MgCrO2 (#166) was studied in PBEsol (remark: not the ground state), where its heat of formation equals -1.9 eV per atom.
δ-WN (-2.25% (0001) biaxial strain, out-of-plane dimension fixed) was studied in r²SCAN (remark: without LO-TO splitting), where its highest-frequency Γ mode without LO–TO splitting equals 534 cm⁻¹.
Within PBEsol, Ca3Au3SbPAs (#174) is found to have a V/N of 21 Å3/atom.
Within PBE+D3(BJ), ordered Mg0.5Hg0.5Se5 (#12) is found to have an avg. 1NN shell distance (Se site) of 2.502 Å.
Within PBEsol, a two-dimensional structure of GeSb2Se2Te2 is found to have an average nearest-neighbour interatomic distance of 2.839 Å, a thickness between the outermost atoms of 10.61 Å, a cell length a of 4.053 Å and an average Sb-site bond length (6 nearest neighbors) of 2.995 Å.
Within PET-OMAD-S (machine-learned potential), LuMgAlC2 (#115) is found to have a V/N of 15 Å3/atom.
Within PET-MAD-S 1.6 (machine-learned potential), ordered W0.25Mo0.75N (#164) (-1.5% [0001] uniaxial strain) is found to have a strain energy E_s of 3.422 meV atom⁻¹ and a uniaxial stress σ (positive in tension) of -7.258 GPa.
Within SevenNet-l3i5 (machine-learned potential), tetragonal ZrH2 is found to have an elastic stiffness coefficient c44 of 23.27 GPa, a Hill-averaged Poisson ratio of 0.439, a longitudinal wave velocity of the polycrystalline aggregate of 5.430 km/s, a shear sound speed (polycrystalline) of 1.789 km/s and a Debye temperature from elastic constants of 288.2 K.
AgCuIn2Se4 (Fmm2) was studied in PET-OMat-S (machine-learned potential), where its V/N equals 27 Å3/atom.
Mn3SnC (#221) ((001) biaxial strain, ε = +2%) was studied in PBE, where its electronic DOS in a window of about ±0.2 eV centered on the Fermi energy equals 0.859 states/eV per atom, its degree of spin polarisation around E_F equals -30.49 %, its largest local spin magnetic moment μ_spin equals 1.250 μB, its strain energy E_s equals 12.59 meV atom⁻¹ and its avg. in-plane stress (+ = tension) equals 8.097 GPa. When unstrained Mn3SnC (cubic antiperovskite, Pm-3m) is measured, the ordered moment is 2.4 μB (powder, for Mn, neutron diffraction).
ordered PtGe0.375Si0.625 (#6) was studied in PBEsol, where its distance from germanium to the closest atom in its first coordination shell equals 2.486 Å and its longest Ge bond length in the first coordination shell equals 2.938 Å.
Within MACE-MPA-0 (machine-learned potential), ordered Sn0.5Ge0.5Sb2Te4 (#12) (-2.4% (100) biaxial strain, out-of-plane dimension fixed) is found to have a strain energy E_s of 10.02 meV atom⁻¹ and an avg. in-plane stress (+ = tension) of -2.257 GPa.
H2SeO3 (#1) was studied in r²SCAN+D3(BJ), where its cell length a equals 4.504 Å, its length of lattice vector b equals 5.058 Å, its lattice parameter c equals 5.787 Å, its crystallographic density D_x equals 3.363 g/cc and its average nearest-neighbour interatomic distance equals 1.213 Å. Measurements on H2SeO3 (P212121) find a density of 3.004 g/cm³ (given as specific gravity).
Within PBE, RuO2 (#136) (pressure: 1.5 GPa) is found to have a volumetric strain of -0.587 %.
Within LAK, AlInO3 (#161) (uniaxial ε_[11-20] = -4.5%, ε_⊥ = 0) is found to have a theoretical energy gap of 3.8 eV.
Within PET-MAD-S 1.6 (machine-learned potential), rutile (TiO2) ((100) biaxial strain, ε = +3%) (remark: without LO-TO splitting) is found to have a highest-frequency Γ mode without LO–TO splitting of 761 cm⁻¹. When unstrained TiO2 (P42/mnm) is measured, the highest zone-centre phonon is 828 cm⁻¹ (300 K, polarised Raman).